DFT results

| Formula | Space group | Case | measured | Theory | Remark | Result |
|---|---|---|---|---|---|---|
| TaHfN | P31m | - | - | PET-OMAD-S (machine-learned potential) | - | mean atomic volume 14.0 Å³/atom |
| tetragonal HfZr3O8 | P-4m2, no. 115 | - | - | GGA-PBE | - | average electron effective mass 0.90 m_e |
| hexagonal C40 TiSi2 | - | - | TiSi2 (Fddd): volume 14.14 Å³/atom (diffraction) | GGA-PBEsol | - | mean atomic volume 13.8 Å³/atom |
| FeTe2 | P63/mmc | - | - | GGA-PBE | - | density of states N(E) averaged over approximately EF ± 0.2 eV 0.709 states/eV per atom; spin polarization around the Fermi energy -19.82 %; largest local spin magnetic moment μ_spin 1.850 μB |
| trigonal Si5C | P3m1, no. 156 | on the lattice of Ge5C | - | LDA | - | density of states N(E) averaged over approximately EF ± 0.2 eV 0.070 states/eV per atom |
| monoclinic Sn5ZnO6 | Cm, no. 8 | - | - | GGA-PBEsol | - | mean atomic volume 18.3 Å³/atom |
| InAl3AsSb3 | R3m | - | - | SevenNet-l3i5 (machine-learned potential) | - | Hill-averaged shear modulus GH 17.01 GPa; aggregate Young's modulus Y (VRH) 45.53 GPa; C11 70.19 GPa; C12 34.73 GPa; C13 33.25 GPa; C33 80.97 GPa |
| CdI2 | - | sheet, +3% biaxial strain in its plane | - | GGA-PBEsol | - | ionization energy 6.49 eV |
| tetragonal GeSi2 | I-4m2, no. 119 | -0.5% biaxial strain in the (001) plane | - | LDA | - | energy difference ΔE with respect to the unstrained lattice 0.550 meV atom⁻¹; average in-plane normal stress (+ tensile, − compressive) -0.815 GPa |
| monoclinic TiO | - | - | formation enthalpy -542.7 kJ/mol (monoclinic, 298 K) | SCAN | doubtful: it includes the strain energy of another functional's geometry | formation enthalpy -2.80 eV per atom |
| hexagonal Nb4VN5 | P-6m2, no. 187 | +1% biaxial strain in the (0001) plane | - | GGA-PBEsol | - | density of states N(E) averaged over approximately EF ± 0.2 eV 0.151 states/eV per atom; energy difference ΔE with respect to the unstrained lattice 4.550 meV atom⁻¹; average in-plane normal stress (+ tensile, − compressive) 7.316 GPa |
| InAl3O6 | R3 | +0.8% biaxial strain in the (0001) plane | - | GGA-PBE | - | average electron effective mass 0.35 m_e |
| orthorhombic Y2ScAsN4 | Pmm2, no. 25 | - | - | r²SCAN | - | calculated direct band gap 0.432 eV |
| cubic LiLaSn2O6 | Fm-3m, no. 225 | - | - | GGA-PBE | without LO-TO splitting | highest phonon wavenumber at q = 0 (without LO–TO splitting) 824 cm^-1 |
| MoSSe | - | sheet, +2.4% uniaxial strain along a shortest lattice vector | - | HSE | doubtful | electron affinity 3.81 eV |
| zinc-blende SiGe | - | - | - | optB86b-vdW | doubtful: the k-points may have missed a band edge, or a crossing of bands | average electron effective mass 0.28 m_e |
| tetragonal CdMnBi2 | P4/nmm, no. 129 | - | - | GGA-PBEsol | - | formation enthalpy 0.26 eV per atom |
| tetragonal HfZr3Si4O4 | I4mm, no. 107 | - | - | GGA-PBEsol | - | density of states N(E) averaged over approximately EF ± 0.4 eV 0.134 states/eV per atom |
| monoclinic Ge8S3Se2Te3 | C2/m, no. 12 | at 1.5 GPa | - | PBE0 | - | calculated direct band gap 0.810 eV |
| monoclinic GeSi5 | C2/m, no. 12 | +1% uniaxial strain along [010] | - | GLLB-SC | - | calculated direct band gap 1.082 eV |
| wurtzite AlAs | P63mc | -1.5% biaxial strain in the (0001) plane | unstrained AlAs (F-43m): volume 22.67 Å³/atom (diffraction) | MACE-MPA-0+D3(BJ) (machine-learned potential) | - | mean atomic volume 22.4 Å³/atom |
| trigonal Hf2Ti2AlN3 | P-3m1, no. 164 | +0.75% biaxial strain in the (0001) plane | - | PET-MAD-S 1.6 (machine-learned potential) | - | mean atomic volume 12.6 Å³/atom |
| Sc4GeTe7 | P-3m1 | - | - | r²SCAN | - | hole effective mass (harmonic mean over directions) 0.408 m_e |
| TiVW2N2 | C2221 | -3% biaxial strain in the (001) plane | - | WC | - | density of states N(E) averaged over approximately EF ± 0.4 eV 0.419 states/eV per atom |